First-principles data

Task: estimate the r2SCAN result for Mn₂CoSn (space group Imm2, No. 44).
Answer: high-frequency edge of the phonon DOS 266 1/cm, average phonon frequency 161 1/cm, Debye temperature from the mean phonon frequency 308 K, maximum phonon gap 0 1/cm, zero-point energy 29.9 meV per atom and heat capacity per unit mass at constant volume and 298 K 0.329 kJ/(kg K)

Task: estimate the r2SCAN result for RbTlO₂ (space group R-3m, No. 166).
Answer: high-frequency edge of the phonon DOS 436 1/cm, highest LO phonon frequency at Γ 430 1/cm, average phonon frequency 210 1/cm, Debye temperature from the mean phonon frequency 403 K, maximum phonon gap 39 1/cm and zero-point energy 39.1 meV per atom

Task: estimate the r2SCAN result for Y4MnOSe6 (space group P63mc).
Answer: high-frequency edge of the phonon DOS 424 1/cm, highest LO phonon frequency at Γ 424 1/cm, average phonon frequency 156 1/cm, Debye temperature from the mean phonon frequency 300 K, maximum phonon gap 138 1/cm and zero-point energy 29.1 meV per atom

Task: estimate the r2SCAN+rVV10 result for Ba₂MnInSe₅ (space group Cmc2₁, No. 36).
Answer: high-frequency edge of the phonon DOS 261 1/cm

Q: What does r2SCAN give for K₂PbO₃ (space group P6₃/mcm, No. 193)?
A: The high-frequency edge of the phonon DOS is 482 1/cm, the average phonon frequency is 245 1/cm, the Debye temperature from the mean phonon frequency is 469 K, the maximum phonon gap is 33 1/cm, the zero-point energy is 45.5 meV per atom and the heat capacity per unit mass at constant volume and 298 K is 0.392 kJ/(kg K).

Q: What does r2SCAN give for Ruddlesden-Popper SrLa₂Al₂O₇ (space group I4/mmm, No. 139)?
A: The high-frequency edge of the phonon DOS is 807 1/cm, the highest LO phonon frequency at Γ is 807 1/cm, the average phonon frequency is 347 1/cm, the Debye temperature from the mean phonon frequency is 666 K, the maximum phonon gap is 16 1/cm and the zero-point energy is 64.5 meV per atom.
As measured, it has a Debye temperature of 586 K (polycrystal, 88.1% dense, from elastic constants, ultrasonic sound velocities).

Q: What does r2SCAN give for MgIn₂HfO₆ (space group R3, No. 146)?
A: The high-frequency edge of the phonon DOS is 686 1/cm, the highest LO phonon frequency at Γ is 683 1/cm, the average phonon frequency is 341 1/cm, the Debye temperature from the mean phonon frequency is 655 K, the maximum phonon gap is 37 1/cm and the zero-point energy is 63.5 meV per atom.

Task: estimate the r2SCAN+U result for Sr7Mn4O15 (space group P21/c).
Answer: high-frequency edge of the phonon DOS 818 1/cm, average phonon frequency 325 1/cm, Debye temperature from the mean phonon frequency 624 K, maximum phonon gap 0 1/cm, zero-point energy 60.5 meV per atom and heat capacity per unit mass at constant volume and 298 K 0.480 kJ/(kg K)

Task: estimate the r2SCAN result for PbZrS₃ (space group Pnma, No. 62).
Answer: high-frequency edge of the phonon DOS 339 1/cm, highest LO phonon frequency at Γ 339 1/cm, average phonon frequency 180 1/cm, Debye temperature from the mean phonon frequency 345 K, maximum phonon gap 0 1/cm and zero-point energy 33.4 meV per atom

Task: estimate the r2SCAN+rVV10 result for Na2SrMgBi2 (space group Pmc21).
Answer: high-frequency edge of the phonon DOS 255 1/cm, highest LO phonon frequency at Γ 237 1/cm, average phonon frequency 115 1/cm, Debye temperature from the mean phonon frequency 221 K, maximum phonon gap 10 1/cm and zero-point energy 21.5 meV per atom

Q: What does r2SCAN give for Ba₂BiIrO₆ (space group Fm-3m, No. 225) (remark: has imaginary modes; may be too low, without LO-TO splitting)?
A: The high-frequency edge of the phonon DOS is 720 1/cm.

Task: estimate the r2SCAN+U result for sarcopside-type Co3(PO4)2 (space group P21/c).
Answer: high-frequency edge of the phonon DOS 1145 1/cm, highest LO phonon frequency at Γ 1145 1/cm, average phonon frequency 459 1/cm, Debye temperature from the mean phonon frequency 881 K, maximum phonon gap 252 1/cm and zero-point energy 85.5 meV per atom

Q: What does r2SCAN give for Sr5O(PO4)3 (space group P63/m)?
A: The high-frequency edge of the phonon DOS is 1099 1/cm, the average phonon frequency is 411 1/cm, the Debye temperature from the mean phonon frequency is 788 K, the maximum phonon gap is 342 1/cm, the zero-point energy is 76.4 meV per atom and the heat capacity per unit mass at constant volume and 298 K is 0.509 kJ/(kg K).

Task: estimate the r2SCAN+rVV10 result for TcH₃C₂O₂Cl₂ (space group P-1, No. 2).
Answer: high-frequency edge of the phonon DOS 3159 1/cm, highest LO phonon frequency at Γ 3159 1/cm, average phonon frequency 826 1/cm, Debye temperature from the mean phonon frequency 1585 K, maximum phonon gap 1522 1/cm and zero-point energy 153.6 meV per atom

Q: What does r2SCAN give for ordered Sr₀.₅Ca₀.₅F₂ (space group I4₁/amd, No. 141)?
A: The high-frequency edge of the phonon DOS is 431 1/cm, the highest LO phonon frequency at Γ is 431 1/cm, the average phonon frequency is 235 1/cm, the Debye temperature from the mean phonon frequency is 452 K, the maximum phonon gap is 0 1/cm and the zero-point energy is 43.8 meV per atom.
As measured, Sr0.5Ca0.5F2 (alloy, Fm-3m) has a Debye temperature of 346 K (diffraction, X-ray Debye-Waller factor).

Task: estimate the r2SCAN result for CdZn₄Se₄S (space group Imm2, No. 44).
Answer: high-frequency edge of the phonon DOS 326 1/cm, highest LO phonon frequency at Γ 326 1/cm, average phonon frequency 158 1/cm, Debye temperature from the mean phonon frequency 304 K, maximum phonon gap 16 1/cm and zero-point energy 29.4 meV per atom

Q: What does r2SCAN give for Zr₅Sb₄ (space group P6₃/mcm, No. 193)?
A: The high-frequency edge of the phonon DOS is 252 1/cm, the average phonon frequency is 139 1/cm, the Debye temperature from the mean phonon frequency is 267 K, the maximum phonon gap is 0 1/cm, the zero-point energy is 25.9 meV per atom and the heat capacity per unit mass at constant volume and 298 K is 0.228 kJ/(kg K).

Q: What does r2SCAN+U give for CoCO₃ (space group Pnma, No. 62)?
A: The high-frequency edge of the phonon DOS is 1573 1/cm, the highest LO phonon frequency at Γ is 1573 1/cm, the average phonon frequency is 564 1/cm, the Debye temperature from the mean phonon frequency is 1081 K, the maximum phonon gap is 263 1/cm and the zero-point energy is 104.8 meV per atom.

Q: What does r2SCAN give for HfZrON₂ (space group I4mm, No. 107)?
A: The high-frequency edge of the phonon DOS is 943 1/cm, the highest LO phonon frequency at Γ is 943 1/cm, the average phonon frequency is 373 1/cm, the Debye temperature from the mean phonon frequency is 715 K, the maximum phonon gap is 0 1/cm and the zero-point energy is 69.3 meV per atom.

Task: estimate the r2SCAN result for Ag₂MgSnS₄ (space group P-42m, No. 111).
Answer: high-frequency edge of the phonon DOS 370 1/cm, highest LO phonon frequency at Γ 370 1/cm, average phonon frequency 186 1/cm, Debye temperature from the mean phonon frequency 357 K, maximum phonon gap 22 1/cm and zero-point energy 34.7 meV per atom

Q: What does r2SCAN give for NaBaP3O6N3H3 (space group C2/m)?
A: The high-frequency edge of the phonon DOS is 3453 1/cm, the highest LO phonon frequency at Γ is 3453 1/cm, the average phonon frequency is 709 1/cm, the Debye temperature from the mean phonon frequency is 1360 K, the maximum phonon gap is 1929 1/cm and the zero-point energy is 131.8 meV per atom.

Q: What does r2SCAN+U give for Zn₂Co₃O₈ (space group P-1, No. 2)?
A: The high-frequency edge of the phonon DOS is 739 1/cm, the highest LO phonon frequency at Γ is 729 1/cm, the average phonon frequency is 413 1/cm, the Debye temperature from the mean phonon frequency is 791 K, the maximum phonon gap is 27 1/cm and the zero-point energy is 76.7 meV per atom.

Task: estimate the r2SCAN+rVV10 result for InF4 (space group C2/m).
Answer: high-frequency edge of the phonon DOS 993 1/cm, average phonon frequency 270 1/cm, Debye temperature from the mean phonon frequency 518 K, maximum phonon gap 482 1/cm, zero-point energy 50.3 meV per atom and heat capacity per unit mass at constant volume and 298 K 0.549 kJ/(kg K)

Task: estimate the r2SCAN+rVV10 result for Pd₂GeO₆ (space group C2/m, No. 12).
Answer: high-frequency edge of the phonon DOS 664 1/cm, highest LO phonon frequency at Γ 664 1/cm, average phonon frequency 429 1/cm, Debye temperature from the mean phonon frequency 823 K, maximum phonon gap 24 1/cm and zero-point energy 79.8 meV per atom

Task: estimate the r2SCAN+rVV10 result for Bi₂MnSe₄ (space group C2/m, No. 12).
Answer: high-frequency edge of the phonon DOS 225 1/cm, highest LO phonon frequency at Γ 225 1/cm, average phonon frequency 112 1/cm, Debye temperature from the mean phonon frequency 215 K, maximum phonon gap 18 1/cm and zero-point energy 20.8 meV per atom

Q: What does r2SCAN+rVV10 give for Rb₂MgTe₂ (space group Ibam, No. 72)?
A: The high-frequency edge of the phonon DOS is 290 1/cm, the average phonon frequency is 104 1/cm, the Debye temperature from the mean phonon frequency is 200 K, the maximum phonon gap is 85 1/cm, the zero-point energy is 19.4 meV per atom and the heat capacity per unit mass at constant volume and 298 K is 0.268 kJ/(kg K).

Q: What does r2SCAN give for YCo4B (space group P6/mmm)?
A: The high-frequency edge of the phonon DOS is 618 1/cm, the average phonon frequency is 242 1/cm, the Debye temperature from the mean phonon frequency is 465 K, the maximum phonon gap is 115 1/cm, the zero-point energy is 45.0 meV per atom and the heat capacity per unit mass at constant volume and 298 K is 0.391 kJ/(kg K).

Q: What does r2SCAN+rVV10 give for KHg₂O₂I (space group P6₂22, No. 180)?
A: The high-frequency edge of the phonon DOS is 676 1/cm, the highest LO phonon frequency at Γ is 676 1/cm, the average phonon frequency is 201 1/cm, the Debye temperature from the mean phonon frequency is 385 K, the maximum phonon gap is 135 1/cm and the zero-point energy is 37.3 meV per atom.

Q: What does r2SCAN give for NaEuGeO4 (space group Pnma)?
A: The high-frequency edge of the phonon DOS is 820 1/cm, the highest LO phonon frequency at Γ is 820 1/cm, the average phonon frequency is 330 1/cm, the Debye temperature from the mean phonon frequency is 634 K, the maximum phonon gap is 120 1/cm and the zero-point energy is 61.4 meV per atom.

Task: estimate the r2SCAN result for low-temperature libethenite (Cu₂(PO₄)(OH)).
Answer: high-frequency edge of the phonon DOS 3622 1/cm, highest LO phonon frequency at Γ 3622 1/cm, average phonon frequency 578 1/cm, Debye temperature from the mean phonon frequency 1109 K, maximum phonon gap 2489 1/cm and zero-point energy 107.5 meV per atom

Q: What does r2SCAN+U give for RbUO3 (space group Pm-3m)?
A: The high-frequency edge of the phonon DOS is 790 1/cm, the highest LO phonon frequency at Γ is 676 1/cm, the average phonon frequency is 243 1/cm, the Debye temperature from the mean phonon frequency is 466 K, the maximum phonon gap is 276 1/cm and the zero-point energy is 45.2 meV per atom.

Task: estimate the r2SCAN+rVV10 result for Sr4SiP4 (space group P42/nmc).
Answer: high-frequency edge of the phonon DOS 445 1/cm, highest LO phonon frequency at Γ 445 1/cm, average phonon frequency 188 1/cm, Debye temperature from the mean phonon frequency 361 K, maximum phonon gap 75 1/cm and zero-point energy 35.0 meV per atom